r²SCAN+rVV10 gives TmAgTe2 (space group P-421m) a G-modulus of 25 GPa and an elastic modulus of 64 GPa.
r²SCAN+rVV10 predicts that a (021)-oriented Mg3CdS4 surface (space group Cmmm) has a VBM depth below vacuum of 5.55 eV.
r²SCAN+rVV10 gives Na2ZnCl4 (space group Pnma) a compression modulus of 22 GPa.
r2SCAN gives a (310)-oriented V5C2 surface (space group C2/c) an E_vac − EF of 4.02 eV.
r²SCAN+U+rVV10 predicts that V2O2(OH)3 (space group Cm) has a compression modulus of 98 GPa.
r2SCAN predicts that a (11-1)-oriented La8Sc7RhO24 surface (space group P-1) has a surface formation energy of 1.37 J m-2.
r2SCAN predicts that a (10-1)-oriented La7LuTa8O8N16 surface (space group Cm) has a surface formation energy of 1.52 J m-2.
HSE06+D3 gives Li2BaSnSe4 (space group Ama2) a net magnetic moment μ of 0.00 Bohr magnetons per atom.
HSEsol predicts that Cu8In4Al4Te15I (space group P1) has a net magnetic moment μ of 0.00 Bohr magnetons per atom.
HSE06 gives Zr3SnO8 (space group P-43m) a calculated band gap Eg of 5.78 eV.
r²SCAN+rVV10 predicts that AuGa5Te8 (space group P-42m) has a crystal density of 6.09 g/cm^3, an energy relative to the most stable decomposition products of 8 meV/atom and a cohesion energy of 3.10 eV/atom.
r2SCAN gives Ba2O(SO4) (space group C2/m) a crystal density of 4.54 g/cm^3, an energy relative to the most stable decomposition products of 28 meV/atom and a cohesion energy of 5.13 eV/atom.
r2SCAN predicts that HfSnO4 (space group P2/c) has a self-trapping energy EST of a hole of 0.70 eV, a hole polaron level above the VBM of 1.89 eV and a depth of the self-trapped hole level on O of 1.89 eV.
rev-vdW-DF2 gives NbSeS (space group R3m) a V/N of 20.7 Å3/atom.
r2SCAN gives LaPdSi3 (space group I4mm) a formation energy per atom of -0.73 eV/atom.
a fit to the RPA's screening (on r²SCAN's bands) gives defect chalcopyrite ZnGa2Se4 (space group I-4) an inverse screening length μ of 1.22 Å⁻¹.
r²SCAN+U gives Li4Co3Mn(PO4)4 (space group Pm) a crystal density of 3.68 g/cm^3 and an energy relative to the most stable decomposition products of 2 meV/atom.
r2SCAN gives Ca2VO4Br (space group Pbcm) a V/N of 15.7 Å3/atom.
r²SCAN+rVV10 gives tetradymite-type Bi2TeSe2 a formation energy per atom of -0.35 eV/atom. When Bi2TeSe2 (R-3m) is measured, the formation enthalpy is -128 kJ/mol, or -0.265 eV/atom.
r2SCAN gives MgCd7O8 (space group P3m1) a calculated band gap Eg of 0.51 eV.
r2SCAN gives a (01-12)-oriented Ag7In6 surface (space group R-3m) an E_vac − EF of 4.25 eV.
r²SCANh gives AgCdGaTe3 (space group Cm) a calculated smallest direct band-gap energy Eg,dir of 0.79 eV, a calculated band-gap energy (incl. SOC) of 0.66 eV, a crystal density of 5.80 g/cm^3 and an energy relative to the most stable decomposition products of 23 meV/atom.
r2SCAN gives Zr7NbPd16Ga8 (space group Fm-3m) a crystal density of 9.48 g/cm^3, an energy relative to the most stable decomposition products of 71 meV/atom, a cohesion energy of 4.90 eV/atom and an electronic DOS g(EF) of 0.65 per eV per atom.
r²SCAN+rVV10 gives a neutral S vacancy in Sc2GeS (space group I41/amd) (S-rich) a formation enthalpy of 4.83 eV.
r2SCAN predicts that Ag2CuPO4 (space group P1) has a net magnetic moment μ of 0.00 Bohr magnetons per atom.
HSE06 predicts that MgZn4Fe4Rh3O16 (space group C2/m) has a calculated band gap Eg of 0.00 eV.
r2SCAN gives Ta4C5 (space group I4/m) a crystal density of 12.02 g/cm^3, a cohesion energy of 7.99 eV/atom and an electronic DOS g(EF) of 0.266 per eV per atom.
r2SCAN gives the (010) surface of Ba7In3O2 (space group Cmmm) (remark: on the BaIn side of (010), next to In) an energy of dissociatively adsorbed H2 with adjacent fragments, using the r²SCAN functional of -0.18 eV.
an optimally tuned hybrid (PBE-based) gives Hf3GeO8 (space group I-42m) a tuned percentage of short-range HF exchange of 26.5 % and a Wannier function spread (tuning orbital) of 1.14 Å².
an estimate of Ce³⁺'s light (PBEsol ΔSCF and a learned potential's force constants, scaled to measurement) gives Sr3Ga3TaSi2O14 (space group P321) an estimated Eem (Ce³⁺, 5d→4f) of 3.43 eV.
r2SCAN predicts that a (110)-oriented CdIn2GeN4 surface (space group Pmn21) has a VBM depth below vacuum of 5.25 eV.
r2SCAN predicts that a (110)-oriented Ga2GeO5 surface (space group Pnnm) has a surface formation energy of 0.64 J m-2.